| Crystal | Space group | System | Theory | Remark | Result | measured |
|---|---|---|---|---|---|---|
| loellingite FeAs2 | - | at 5 gigapascals | PET-OMAD-S (machine-learned potential) | - | mean lattice thermal conductivity at 300 K 40.27 W/(m K); mean lattice thermal conductivity at 300 K with a single isotope of each element 40.50 W/(m K) | - |
| c-BAs | - | - | PET-OMat-S (machine-learned potential) | - | mean lattice thermal conductivity at 300 K 1049 W/(m K); mean lattice thermal conductivity at 300 K with a single isotope of each element 1189 W/(m K) | thermal conductivity = 1300 W/(m K) (cubic) |
| rock salt CaS | - | biaxially strained by +1.6% in the (111) plane | PET-OMat-S (machine-learned potential) | - | mean lattice thermal conductivity at 300 K 18.22 W/(m K); lattice thermal conductivity across the c axis at 300 K 18.11 W/(m K); lattice thermal conductivity along the c axis at 300 K 18.45 W/(m K); mean lattice thermal conductivity at 300 K with a single isotope of each element 19.30 W/(m K) | - |
| w-AlN | - | biaxially strained by +2.4% in the (0001) plane | PET-OMAD-S (machine-learned potential) | - | mean lattice thermal conductivity at 300 K 214.4 W/(m K); lattice thermal conductivity across the c axis at 300 K 216.2 W/(m K); lattice thermal conductivity along the c axis at 300 K 210.8 W/(m K); mean lattice thermal conductivity at 300 K with a single isotope of each element 214.6 W/(m K) | unstrained AlN (P63mc): thermal conductivity = 285 W/(m K) (295 K), thermal conductivity = 316 W/(m K) (single crystal, 295 K); unstrained AlN (wurtzite, P63mc): thermal conductivity = 180 W/(m K) (ceramic) |
| AlBN2 | R3m | -1% uniaxial strain along [0001] | PET-OMAD-S (machine-learned potential) | - | mean lattice thermal conductivity at 300 K 33.15 W/(m K); lattice thermal conductivity across the c axis at 300 K 29.06 W/(m K); lattice thermal conductivity along the c axis at 300 K 41.33 W/(m K); mean lattice thermal conductivity at 300 K with a single isotope of each element 33.54 W/(m K) | - |
| rock salt ZnO | Fm-3m, No. 225 | - | PET-OMAD-S (machine-learned potential) | - | mean lattice thermal conductivity at 300 K 7.042 W/(m K); mean lattice thermal conductivity at 300 K with a single isotope of each element 7.121 W/(m K) | ZnO (P63mc): thermal conductivity = 60 W/(m K) (ceramic, 298 K, 0.5% porosity) |
| AlGaN2 | P3m1, No. 156 | - | PET-MAD-S 1.6 (machine-learned potential) | - | mean lattice thermal conductivity at 300 K 135.4 W/(m K); lattice thermal conductivity across the c axis at 300 K 161.9 W/(m K); lattice thermal conductivity along the c axis at 300 K 82.34 W/(m K); mean lattice thermal conductivity at 300 K with a single isotope of each element 145.2 W/(m K) | - |
| AlIn2Sb3 | I-4m2, No. 119 | - | PET-MAD-S 1.6+D3(BJ) (machine-learned potential) | - | mean lattice thermal conductivity at 300 K 10.96 W/(m K); lattice thermal conductivity across the c axis at 300 K 12.29 W/(m K); mean lattice thermal conductivity at 300 K with a single isotope of each element 11.02 W/(m K) | - |
| Al2PSb | P-4m2, No. 115 | ε_[110] = +1.2%, uniaxial | PET-OMat-S+D3(BJ) (machine-learned potential) | - | mean lattice thermal conductivity at 300 K 31.90 W/(m K); lattice thermal conductivity across the c axis at 300 K 34.93 W/(m K); lattice thermal conductivity along the c axis at 300 K 25.83 W/(m K); mean lattice thermal conductivity at 300 K with a single isotope of each element 32.56 W/(m K) | - |
| c-BN | - | - | PET-MAD-S 1.6 (machine-learned potential) | - | mean lattice thermal conductivity at 300 K 826.6 W/(m K); mean lattice thermal conductivity at 300 K with a single isotope of each element 1612 W/(m K) | thermal conductivity = 760 W/(m K) (300 K) |
| cubic CdSe | F-43m, No. 216 | - | PBEsol | - | mean lattice thermal conductivity at 300 K 8.562 W/(m K); mean lattice thermal conductivity at 300 K with a single isotope of each element 8.859 W/(m K) | CdSe (P63mc): thermal conductivity = 9 W/(m K) (295 K) |
| CdCl2 | R-3m, No. 166 | biaxially strained by +2.4% in the (0001) plane | PET-OMat-S+D3(BJ) (machine-learned potential) | - | mean lattice thermal conductivity at 300 K 1.779 W/(m K); lattice thermal conductivity across the c axis at 300 K 2.314 W/(m K); lattice thermal conductivity along the c axis at 300 K 0.709 W/(m K); mean lattice thermal conductivity at 300 K with a single isotope of each element 1.788 W/(m K) | - |
| cubic BaF2 | Fm-3m | +2.4% uniaxial strain along [001] | PET-OMat-S+D3(BJ) (machine-learned potential) | - | mean lattice thermal conductivity at 300 K 5.868 W/(m K); lattice thermal conductivity across the c axis at 300 K 5.773 W/(m K); lattice thermal conductivity along the c axis at 300 K 6.058 W/(m K); mean lattice thermal conductivity at 300 K with a single isotope of each element 5.880 W/(m K) | unstrained BaF2 (Fm-3m): thermal conductivity = 12 W/(m K); unstrained BaF2 (cubic, Fm-3m): thermal conductivity = 11.7 W/(m K) (286 K); unstrained BaF2 (fluorite, Fm-3m): thermal conductivity = 0.11 W/(cm K) (single crystal, 323 K) |
| moissanite-6H (SiC) | - | ε_[0001] = +1.5%, uniaxial | PET-OMat-S (machine-learned potential) | - | mean lattice thermal conductivity at 300 K 292.7 W/(m K); lattice thermal conductivity across the c axis at 300 K 328.0 W/(m K); lattice thermal conductivity along the c axis at 300 K 222.0 W/(m K); mean lattice thermal conductivity at 300 K with a single isotope of each element 327.7 W/(m K) | unstrained SiC (6H, P63mc): thermal conductivity = 5 W/(cm K), thermal conductivity = 490 W/(m K) (single crystal, in the basal plane, 300 K, high purity), thermal conductivity = 273 W/(m K) (single crystal, along c, 300 K, semi-insulating) |
| zinc blende CdTe | F-43m, No. 216 | at 4 gigapascals | PBEsol | doubtful | mean lattice thermal conductivity at 300 K 2.209 W/(m K); mean lattice thermal conductivity at 300 K with a single isotope of each element 2.229 W/(m K) | CdTe (cubic, F-43m) at ambient pressure: thermal conductivity = 6.3 W/(m K) (300 K) |
| BaMg2Sb2 | P-3m1 | - | PET-OMAD-S+D3(BJ) (machine-learned potential) | - | mean lattice thermal conductivity at 300 K 6.602 W/(m K); lattice thermal conductivity across the c axis at 300 K 6.388 W/(m K); lattice thermal conductivity along the c axis at 300 K 7.029 W/(m K); mean lattice thermal conductivity at 300 K with a single isotope of each element 6.714 W/(m K) | - |
| GaAlP2 | P-4m2, No. 115 | - | PBEsol | - | mean lattice thermal conductivity at 300 K 44.80 W/(m K); lattice thermal conductivity across the c axis at 300 K 48.25 W/(m K); mean lattice thermal conductivity at 300 K with a single isotope of each element 45.87 W/(m K) | - |
| CdCl2-type CdBr2 | R-3m, No. 166 | - | PET-OMat-S+D3(BJ) (machine-learned potential) | - | mean lattice thermal conductivity at 300 K 1.680 W/(m K); lattice thermal conductivity across the c axis at 300 K 2.191 W/(m K); lattice thermal conductivity along the c axis at 300 K 0.657 W/(m K); mean lattice thermal conductivity at 300 K with a single isotope of each element 1.685 W/(m K) | - |
| delafossite AlCuO2 | R-3m, No. 166 | - | PET-OMAD-S (machine-learned potential) | - | mean lattice thermal conductivity at 300 K 49.21 W/(m K); lattice thermal conductivity across the c axis at 300 K 44.40 W/(m K); lattice thermal conductivity along the c axis at 300 K 58.82 W/(m K); mean lattice thermal conductivity at 300 K with a single isotope of each element 49.84 W/(m K) | thermal conductivity = 3.5 W/(m K) (delafossite, 298 K, bulk material), thermal conductivity = 3.5 W/(m K) (delafossite, 298 K) |
| alpha-GaCuO2 | - | ε_[0001] = +3.6%, uniaxial | PET-OMat-S+D3(BJ) (machine-learned potential) | - | mean lattice thermal conductivity at 300 K 21.18 W/(m K); lattice thermal conductivity across the c axis at 300 K 16.34 W/(m K); lattice thermal conductivity along the c axis at 300 K 30.87 W/(m K); mean lattice thermal conductivity at 300 K with a single isotope of each element 21.52 W/(m K) | - |
| rutile ZnF2 | P42/mnm | - | PET-OMat-S (machine-learned potential) | - | mean lattice thermal conductivity at 300 K 6.338 W/(m K); lattice thermal conductivity across the c axis at 300 K 5.653 W/(m K); lattice thermal conductivity along the c axis at 300 K 7.708 W/(m K); mean lattice thermal conductivity at 300 K with a single isotope of each element 6.395 W/(m K) | - |
| MgCd2Te3 | I-4m2 | - | PET-OMat-S (machine-learned potential) | - | mean lattice thermal conductivity at 300 K 4.790 W/(m K); lattice thermal conductivity across the c axis at 300 K 5.081 W/(m K); mean lattice thermal conductivity at 300 K with a single isotope of each element 4.874 W/(m K) | - |
| Mg2SrN2 | P-3m1, No. 164 | ε_[11-20] = +1.6%, uniaxial | PET-MAD-S 1.6 (machine-learned potential) | - | mean lattice thermal conductivity at 300 K 9.569 W/(m K); lattice thermal conductivity across the c axis at 300 K 10.43 W/(m K); lattice thermal conductivity along the c axis at 300 K 7.846 W/(m K); mean lattice thermal conductivity at 300 K with a single isotope of each element 9.704 W/(m K) | - |
| ZnMgO2 | P-6m2, No. 187 | biaxially strained by +2% in the (0001) plane | PET-MAD-S 1.6 (machine-learned potential) | - | mean lattice thermal conductivity at 300 K 27.43 W/(m K); lattice thermal conductivity across the c axis at 300 K 21.66 W/(m K); lattice thermal conductivity along the c axis at 300 K 38.98 W/(m K); mean lattice thermal conductivity at 300 K with a single isotope of each element 28.33 W/(m K) | - |